Simulation summary

r2SCAN+U predicts that Cs3NiO2(O2)2 (space group P-1) has a volume of 23.9 Å³/atom.

r²SCAN predicts that Ti2CH (space group Fd-3m) has a volume of 9.9 Å³/atom.

r²SCAN predicts that K2HgO2 (space group I4/mmm) has a volume of 21.2 Å³/atom. Experimentally, it has a volume of 21.47 Å³/atom (diffraction).

PBE predicts that NaAlI4 (space group P-42c) has a volume of 53.1 Å³/atom. Measurements on NaAlI4 (Pnma) find a volume of 41.29 Å³/atom (diffraction).

PBE predicts that MgAg2Sn (space group Pmmn) has a volume of 20.0 Å³/atom.

r²SCAN predicts that URuGe (space group Pnma) (no spin) has a volume of 18.7 Å³/atom.

r²SCAN predicts that CsGaTe2 (space group Immm) has a volume of 43.5 Å³/atom. In experiments on CsGaTe2 (C2/c), the volume is 38.40 Å³/atom (diffraction).

r²SCAN predicts that NaLiO (space group R-3) has a volume of 11.1 Å³/atom.

PBE predicts that Cs3LaF6 (space group P21/c) has a volume of 26.6 Å³/atom.

r2SCAN+rVV10 predicts that YbMn2Sb2 (space group P-3m1) has a volume of 25.1 Å³/atom. In the lab, YbMn2Sb2 (P-3m1) shows a volume of 26.35 Å³/atom (diffraction).

r2SCAN+D4 predicts that (AsHCl2)(PHCl2) (space group P1) has a volume of 24.0 Å³/atom.

r2SCAN+rVV10 predicts that FeCl2 (space group P-6m2) has a volume of 21.3 Å³/atom. Experiment gives FeCl2 (R-3m) a volume of 21.91 Å³/atom (diffraction).

r²SCAN gives Mg3Hf2Ta2S8 (space group P1) a volume of 17.5 Å³/atom.

PBE gives SmFe2SiC (space group Cmcm) (spin-unpolarized) a volume of 13.6 Å³/atom.

PBE gives Sc2NiSb2 (space group I-42d) a volume of 22.0 Å³/atom.

r2SCAN+rVV10 predicts that K4Li3As7Te7O42 (space group P312) has a volume of 12.9 Å³/atom.